Simulation summary

crystal  space group  case  theory  remark  highest-frequency Γ mode without LO–TO splitting [cm^-1]  observed
ordered InP₀.₅As₀.₅  #115  -  SevenNet-l3i5 (machine-learned potential)  without LO-TO splitting  310  -
CoRu  P63/mmc  -  MACE-MPA-0 (machine-learned potential)  without LO-TO splitting  214  -
rock salt calcium selenide  -  at a pressure of 0.5 GPa  r²SCAN+D4  without LO-TO splitting  187  CaSe (Fm-3m) at ambient pressure: highest zone-centre phonon 168 cm⁻¹ (single crystal, infrared reflection)
NbAl₅ intermetallic  #182  -  DFT-PBE  without LO-TO splitting  358  -
B2 cobalt aluminide  -  at a pressure of 10 GPa  DFT-PBE  without LO-TO splitting  358  -
willemite-II silicon nitride  #220  +2% [111] uniaxial strain  PET-OMAD-S (machine-learned potential)  without LO-TO splitting  903  unstrained Si3N4 (beta, P63/m): highest zone-centre phonon 1045 cm⁻¹ (ceramic, 300 K, micro-Raman)
NbV  Cmmm  -2.4% biaxial strain in the (010) plane  MACE-MPA-0 (machine-learned potential)  without LO-TO splitting  212  -
ordered GaTe₀.₂₅Se₀.₅S₀.₂₅  #156  -  r²SCAN+rVV10  without LO-TO splitting  323  -